{"compound": "Ga2HfMoO8", "space_group": "Cm", "method": "DFT-PBEsol", "volume [Å³ per atom]": 12.6}
{"compound": "F2Sr", "system": "thin film exposing the (111) face, about 10 Å thick, with H for the outermost F", "method": "DFT-PBEsol", "height between the outermost atoms [Å]": 8.348, "distance from a replaced site to the nearest atom of the rest of the film [Å]": 2.501}
{"compound": "Br5ClRb6", "space_group": "C2/m", "method": "PET-MAD-S 1.6 (machine-learned potential)", "volume [Å³ per atom]": 34.7}
{"compound": "CoNiSi4", "space_group": "R-3m", "system": "neutral Si vacancy (10-fold site), 24-atom cell, from the pure elements", "method": "SevenNet-0 (machine-learned potential)", "defect formation energy [eV]": 0.81}
{"compound": "layered hexagonal AlN", "space_group": "P63/mmc", "system": "(10-10) surface, 5.7 Å film", "method": "revPBE+D3", "calculated smallest direct gap [eV]": 1.898, "lab value": "AlN (F-43m): smallest direct gap = 5.93 eV (film, spectroscopic ellipsometry)"}
{"compound": "In2GaN3", "space_group": "Cmc21", "system": "(100) surface, 10.4 Å film", "method": "DFT-PBE", "ionization potential [eV]": 5.16}
{"compound": "Nb2SSe2Te", "system": "ultrathin sheet", "method": "DFT-PBE", "density of states within about 0.4 eV of the Fermi level [states/eV per atom]": 0.532}
{"compound": "BiS3Sb", "space_group": "Cm", "method": "PBE+D3(BJ)", "mean spacing of the layers [Å]": 8.803}
{"compound": "Ac4BrCl3O4", "space_group": "I4mm", "method": "DFT (r2SCAN)", "remark": "doubtful", "hole mass (harmonic mean over directions) [m_e]": 1.694}
{"compound": "rock salt CHf", "space_group": "Fm-3m", "system": "neutral C vacancy, 32-atom cell", "method": "SCAN", "density of states within about 0.4 eV of the Fermi level [states/eV per atom]": 0.166}
{"compound": "SnSi2C3", "space_group": "Cmc21", "method": "DFT-PBEsol", "static permittivity": 12.2}
{"compound": "GeN4Si2", "space_group": "Cc", "system": "neutral N vacancy (site 2 of 4), 28-atom cell, from the pure elements", "method": "MACE-MPA-0 (machine-learned potential)", "defect formation energy [eV]": 2.46}
{"compound": "TiRuO4", "space_group": "Cmmm", "system": "(010) surface, 13.2 Å film", "method": "r²SCAN+rVV10", "calculated band gap [eV]": 0.00}
{"compound": "(11-20)-oriented N2SiZn surface", "space_group": "R3m", "system": "6.1 Å film", "method": "DFT (LDA)", "ionization potential [eV]": 5.85}
{"compound": "bcc Ta", "system": "neutral lattice vacancy, 32-atom cell", "method": "DFT-PBE", "mean outward shift of the defect site's first shell of neighbours [Å]": -0.153, "largest shift of a host atom [Å]": 0.153}
{"compound": "(10-10)-oriented HfSi surface", "space_group": "P63/mmc", "system": "6.5 Å film", "method": "WC", "work function [eV]": 4.54}
{"compound": "(110)-oriented chalcopyrite CuGaSe2 surface", "system": "8.0 Å film", "method": "SevenNet-l3i5 (machine-learned potential)", "surface energy [J/m²]": 0.35}
{"compound": "CdS3Te2Zn4", "space_group": "R3m", "method": "PET-MAD-S 1.6 (machine-learned potential)", "shear modulus (Hill average) [GPa]": 25.57, "Young's modulus (Hill average) [GPa]": 66.91, "elastic constant C11 [GPa]": 93.13, "elastic constant C12 [GPa]": 42.20, "elastic constant C13 [GPa]": 35.32, "elastic constant C33 [GPa]": 113.2}
{"compound": "(100)-oriented LuOs2Si2 surface", "space_group": "I4/mmm", "system": "4.1 Å film", "method": "DFT-PBEsol", "surface energy [J/m²]": 2.56}
{"compound": "Au3Co", "space_group": "Pm-3m", "method": "MACE-MPA-0 (machine-learned potential)", "remark": "not the ground state", "energy of formation [eV per atom]": 0.23}
{"compound": "(001)-oriented B1 AsIn surface", "system": "8.6 Å film", "method": "DFT-PBE", "work function [eV]": 4.69, "lab value": "AsIn (zincblende, F-43m): work function = 4.55 eV"}
{"compound": "ClY", "space_group": "R-3m", "system": "ultrathin sheet, 3 layers", "method": "DFT-PBE", "density of states within about 0.2 eV of the Fermi level [states/eV per atom]": 1.595}
{"compound": "orthorhombic NiSi", "space_group": "Pnma", "method": "revPBE", "remark": "doubtful: it includes the strain energy of another functional's geometry", "energy of formation [eV per atom]": -0.48, "lab value": "formation enthalpy = -85.3 kJ/mol (298 K)"}
{"compound": "PtTe2", "system": "Te-site P in a sheet, 4.17% P", "method": "DFT-PBE", "ionization potential [eV]": 4.62}